Calculated properties

Task: estimate the DFT-PBE result for a monoclinic Cd3ZnS2Se2(010) slab (space group Cm, no. 8) (4.2 Å film).
Answer: E_vac − E_VBM 5.9 eV

Task: estimate the DFT-PBE result for a rutile TiO2(110) slab (space group P42/mnm, no. 136) (6.4 Å film).
Answer: E_vac − E_VBM 7.6 eV
Experiment gives it an ionisation energy of 8.2 eV ((110) face).

Task: estimate the LAK result for an α-quartz SiO2(10-10) slab (7.1 Å film) (remark: doubtful: the cell's symmetry or starting geometry may have kept it from a lower structure).
Answer: E_vac − E_VBM 7.7 eV
Experimentally, SiO2 (amorphous) has an ionisation energy of 9.4 eV.

Q: What does rev-vdW-DF2 give for a sheet of Sn2BiNbO6 (space group R3) (1 layer)?
A: The E_vac − E_VBM is 5.7 eV.

Q: What does HSE06@PBE give for a sheet of beta-InSe (space group P63/mmc) (1 layer)?
A: The E_vac − E_VBM is 6.5 eV.

Q: What does PBE+D3 give for a monoclinic InGaAlN3(001) slab (space group P21, no. 4) (9.8 Å film)?
A: The E_vac − E_VBM is 6.0 eV.

Q: What does revPBE give for a CuPt-ordered Ga2AsSb(11-20) slab (8.5 Å film)?
A: The E_vac − E_VBM is 4.6 eV.

Task: estimate the PBE0@PBE result for an AlN(11-20) slab (4.7 Å film).
Answer: E_vac − E_VBM 6.6 eV
In experiments on AlN (P63mc), the ionisation energy is 9.5 eV (air-exposed epitaxial film, unchanged after sputter and anneal, synchrotron ARUPS).

Q: What does DFT (LDA) give for a 2D form of PbI2?
A: The E_vac − E_VBM is 6.4 eV.

Q: What does DFT-r2SCAN give for a beta-AuSe(010) slab (space group C2/m, no. 12) (7.5 Å film)?
A: The E_vac − E_VBM is 5.1 eV.

Task: estimate the r2SCAN+SOC result for the (100) surface of LaBC (space group I4mm) (9.9 Å film).
Answer: E_vac − E_VBM 2.4 eV

Q: What does DFT-PBE give for a zinc blende BSb(110) slab (3.7 Å film)?
A: The E_vac − E_VBM is 4.8 eV.

Task: estimate the DFT-PBE result for a rhombohedral HgZnSeTe(11-20) slab (space group R3m, no. 160) (6.6 Å film).
Answer: E_vac − E_VBM 5.3 eV

Q: What does DFT (LDA) give for a monoclinic Si(001) slab (space group C2/m, no. 12) (17.3 Å film, hydrogen-capped)?
A: The E_vac − E_VBM is 5.0 eV.

Q: What does DFT-PBE give for a 2D form of monoclinic HfSSe (space group C2/m, no. 12) (3 layers)?
A: The E_vac − E_VBM is 5.9 eV.

Task: estimate the DFT-PBE result for a red ZnP2(001) slab (9.2 Å film).
Answer: E_vac − E_VBM 5.0 eV

Task: estimate the HSEsol result for a tetragonal Cd2ZnS3(100) slab (space group I-4m2, no. 119) (8.1 Å film).
Answer: E_vac − E_VBM 6.7 eV

Q: What does DFT-r2SCAN give for a sheet of Sc4SSe3Te2?
A: The E_vac − E_VBM is 5.8 eV.

Task: estimate the RPBE result for a monoclinic Ga4PAsSb2(010) slab (space group Cm, no. 8) (6.2 Å film).
Answer: E_vac − E_VBM 4.7 eV

Task: estimate the DFT-PBEsol result for a sheet of SiGe3H (with F for the outermost H).
Answer: E_vac − E_VBM 7.1 eV

Task: estimate the DFT-PBEsol result for a sheet of BiSbTe3 (remark: doubtful).
Answer: E_vac − E_VBM 4.2 eV

Task: estimate the DFT-PBEsol result for a 2D form of GaS.
Answer: E_vac − E_VBM 6.3 eV

Q: What does r2SCAN+D4+SOC give for a (11-20) film of ZnSe (about 8 Å thick, with Te for the outermost Se)?
A: The E_vac − E_VBM is 5.7 eV.

Q: What does DFT-PBEsol give for a (10-10)-oriented surface of greenockite (CdS) (7.1 Å film)?
A: The E_vac − E_VBM is 5.9 eV.
Experimentally, CdS (P63mc) has an ionisation energy of 7.21 eV.